{"formula": "LuCoPO", "sg": "P4/nmm, no. 129", "case": "-0.75% biaxial strain in the (001) plane", "xc": "GGA-PBEsol", "DOS within ~0.2 eV of EF [states/eV per atom]": 0.330, "DOS spin polarization near EF [%]": 29.59, "highest spin magnetic moment among all atomic sites [Bohr magnetons]": 0.394, "energy difference ΔE with respect to the unstrained lattice [meV atom⁻¹]": 1.255, "mean in-plane stress (negative in compression) [GPa]": -1.973}
{"formula": "Cs2YbCl4", "sg": "I4/mmm", "case": "at 1.5 GPa", "xc": "r²SCAN", "V/N [Å3/atom]": 33.6}
{"formula": "WOI4", "sg": "I4/m", "xc": "vdW-DF2", "remark": "without LO-TO splitting", "highest phonon wavenumber at q = 0 (without LO–TO splitting) [cm⁻¹]": 442}
{"formula": "Mg6S3OSe2", "sg": "P1", "xc": "GGA-PBEsol", "bulk modulus B [GPa]": 60}
{"formula": "CuInSiTe4", "sg": "I-4, no. 82", "xc": "r²SCAN", "calculated energy gap [eV]": 1.29}
{"formula": "InGa2AlO6", "sg": "R-3", "case": "at 5 GPa", "xc": "HSE", "calculated smallest valence-to-conduction band gap at the same k-point [eV]": 4.800}
{"formula": "Ti2CN", "sg": "Cmc21, no. 36", "xc": "r²SCAN", "density ρ [g cm⁻³]": 4.952, "mean nearest-neighbor separation [Å]": 2.163, "lattice parameter along the a axis [Å]": 5.384, "b [Å]": 5.915, "c-axis length [Å]": 5.128, "⟨d⟩ from the Ti site to its 6 NNs [Å]": 2.175}
{"formula": "Cs2K2AuCl3", "sg": "P4/mmm, no. 123", "xc": "BEEF-vdW", "isotropic aggregate VS [km/s]": 1.415, "elastic Debye temperature θD [K]": 134.8}
{"formula": "In4Al2AsPSb4", "sg": "C2, no. 5", "case": "at 1 GPa", "xc": "SevenNet-l3i5 (machine-learned potential)", "remark": "without LO-TO splitting", "highest phonon wavenumber at q = 0 (without LO–TO splitting) [cm⁻¹]": 357}
{"formula": "Sr2RuAuSi2", "sg": "P-4m2, no. 115", "xc": "WC", "remark": "doubtful: it includes the strain energy of another functional's geometry", "enthalpy of formation [eV atom⁻¹]": -0.46}
{"formula": "Mn2CoRu3Sn2", "sg": "Fmmm, no. 69", "xc": "MACE-MPA-0 (machine-learned potential)", "polycrystalline shear modulus in the Voigt-Reuss-Hill approximation [GPa]": 91.85, "E_VRH [GPa]": 238.1, "ω_max(Γ) of the simulation cell [cm⁻¹]": 260.1, "E_mix (ref. MnCo2Sn and MnRu2Sn, both P4/mmm) [meV atom⁻¹]": 29.44, "νH": 0.296, "longitudinal sound velocity vl (polycrystalline) [km/s]": 5.672}
{"formula": "Ta2W3IrAl2", "sg": "P4mm, no. 99", "xc": "GGA-PBEsol", "lowest zone-center optical phonon frequency (negative if imaginary) [cm⁻¹]": 60.59}
{"formula": "half-Heusler ScPdSb", "case": "+1.5% biaxial strain in the (001) plane", "xc": "HSE", "calculated energy gap [eV]": 0.35, "lab value": "unstrained ScPdSb (F-43m): band gap = 0.23 eV"}
{"formula": "Al4PAs3", "sg": "Pmm2, no. 25", "case": "-3% uniaxial strain along [001]", "xc": "r²SCAN", "remark": "without LO-TO splitting", "highest phonon wavenumber at q = 0 (without LO–TO splitting) [cm⁻¹]": 426}
{"formula": "Nb2TiMo", "sg": "F-43m", "xc": "GGA-PBEsol", "DOS within ~0.2 eV of EF [states/eV per atom]": 1.466, "mean magnitude of the group velocity on the Fermi surface [10⁵ m/s]": 4.522, "polycrystalline shear modulus in the Voigt-Reuss-Hill approximation [GPa]": 34.92, "E_VRH [GPa]": 98.58, "elastic stiffness coefficient c11 [GPa]": 266.3, "elastic stiffness coefficient c12 [GPa]": 145.6}
{"formula": "Sc4HfTiIn6", "sg": "I4/mmm, no. 139", "case": "+0.75% biaxial strain in the (001) plane", "xc": "GGA-PBEsol", "lowest zone-center optical phonon frequency (negative if imaginary) [cm⁻¹]": 68.35}